Simulation summary

Crystal, Symmetry, Case, Method, Remark, Result, expt.
AlTa2C MAX phase, -, -1% biaxial strain in the (11-20) plane, DFT-PBEsol, -, "near-Fermi-level density of states (DOS, window half-width ≈ 0.2 eV) 0.334 states/eV per atom; strain energy per atom 3.673 meV atom⁻¹; average of the two in-plane principal stresses (tension taken as positive) -4.081 GPa", -
Al2Zr6P, P-62m, -, rMS-RPBEl, -, "near-Fermi-level density of states (DOS, window half-width ≈ 0.2 eV) 1.000 states/eV per atom", -
Ta2WMo, Fm-3m, -, LDA+SOC, doubtful, "near-Fermi-level density of states (DOS, window half-width ≈ 0.2 eV) 0.598 states/eV per atom; mean carrier speed at the Fermi energy 7.589 10⁵ m/s", -
AgPdSc4, Cmmm, -, hybrid DFT (HSE06), -, "near-Fermi-level density of states (DOS, window half-width ≈ 0.2 eV) 0.779 states/eV per atom", -
Zn2Ag3Ca, P6/mmm, -, hybrid DFT (HSE06), -, "near-Fermi-level density of states (DOS, window half-width ≈ 0.2 eV) 0.298 states/eV per atom", -
VHf3CN3, I4mm, -, DFT (r2SCAN), not the ground state, "near-Fermi-level density of states (DOS, window half-width ≈ 0.2 eV) 0.184 states/eV per atom; spin polarisation in the vicinity of the Fermi level -7.05 %; maximum spin magnetic moment on a single atom 1.920 μ_B", -
AgHf2, I4/mmm, -, DFT (r2SCAN), -, "near-Fermi-level density of states (DOS, window half-width ≈ 0.2 eV) 0.363 states/eV per atom; mean carrier speed at the Fermi energy 5.028 10⁵ m/s; Drude ħω_p (rms average over x, y and z) 3.656 eV; ω_p (basal plane) 3.764 eV; Drude plasma energy ħω_p along the c axis 3.428 eV; (ρλ)_avg over directions 21.14 10⁻¹⁶ Ω m²", -
NiAs-type AlAs, -, "+2.4% biaxial strain in the (0001) plane, other dimensions held", DFT (r2SCAN), -, "near-Fermi-level density of states (DOS, window half-width ≈ 0.2 eV) 0.137 states/eV per atom; strain energy per atom 13.33 meV atom⁻¹; average of the two in-plane principal stresses (tension taken as positive) 4.736 GPa", -
Au3Fe, I4/mmm, -, HISS, -, "near-Fermi-level density of states (DOS, window half-width ≈ 0.2 eV) 0.243 states/eV per atom; spin polarisation in the vicinity of the Fermi level -5.08 %; maximum spin magnetic moment on a single atom 3.696 μ_B", "Au3Fe (alloy, Fm-3m): ordered moment 3 μB (for Fe, SQUID magnetometry)"
Zr2SSe2Te, P3m1, -, DFT (r2SCAN), -, "near-Fermi-level density of states (DOS, window half-width ≈ 0.2 eV) 0.191 states/eV per atom", -
ordered Ta0.5Nb1.5Se, P4mm, +3% biaxial strain in the (001) plane, HSE06+D3(BJ), -, "near-Fermi-level density of states (DOS, window half-width ≈ 0.2 eV) 0.387 states/eV per atom; strain energy per atom 36.94 meV atom⁻¹; average of the two in-plane principal stresses (tension taken as positive) 11.33 GPa", -
CuBa2O2F2, I4/mmm, -, optB88-vdW, -, "near-Fermi-level density of states (DOS, window half-width ≈ 0.2 eV) 0.107 states/eV per atom", -